{"formula": "InAlB2N4", "sg": "I-42m", "xc": "DFT-PBEsol", "volume [Å³/atom]": 9.0}
{"formula": "LiSn2I5", "sg": "C2", "case": "uniaxial [100] strain of +1%", "xc": "DFT (r2SCAN)", "energy relative to the unstrained cell [meV/atom]": 0.203, "uniaxial stress, positive in tension [GPa]": 0.159}
{"formula": "Ca2RhNiZn", "sg": "Imm2", "case": "under 9 GPa pressure", "xc": "DFT-PBEsol", "density of states within about 0.2 eV of the Fermi level [states/eV per atom]": 0.406}
{"formula": "Ba2SrMn2O8", "sg": "R-3m", "case": "(0001) plane strained biaxially by -1.5%", "xc": "r2SCAN+rVV10", "net magnetic moment [μB/atom]": 0.31}
{"formula": "LiFeI4", "sg": "I-4", "xc": "DFT-PBEsol", "remark": "not the ground state", "bulk modulus [GPa]": 7}
{"formula": "CaPbCdO2I2", "sg": "Cm", "xc": "MACE-MPA-0+D3(BJ) (machine-learned potential)", "volume [Å³/atom]": 24.5}
{"formula": "rock salt CdS", "case": "biaxially strained by +3% in the (111) plane, cell otherwise fixed", "xc": "MACE-MPA-0 (machine-learned potential)", "energy relative to the unstrained cell [meV/atom]": 17.57, "mean in-plane stress, positive in tension [GPa]": 4.204}
{"formula": "TiRu3O8", "sg": "Immm", "xc": "vdW-DF", "remark": "doubtful: it includes the strain energy of another functional's geometry", "formation energy [eV/atom]": -1.67}
{"formula": "Au3CuAg2", "sg": "C2/m", "case": "uniaxial [010] strain of +3%", "xc": "MGGAC", "density of states within about 0.2 eV of the Fermi level [states/eV per atom]": 0.264}
{"formula": "Al2O3", "sg": "R3m", "case": "(0001) plane strained biaxially by +1.5%", "xc": "DFT-PBEsol", "volume [Å³/atom]": 9.4, "experiment": "unstrained Al2O3 (R-3c): volume 8.48 Å³/atom (diffraction)"}
{"formula": "RbLi2P", "sg": "R-3m", "xc": "hybrid DFT (HSE06)", "computed band gap [eV]": 1.27}
{"formula": "ZrGe2", "sg": "P6_222", "xc": "r2SCAN+SOC", "density of states within about 0.2 eV of the Fermi level [states/eV per atom]": 0.389}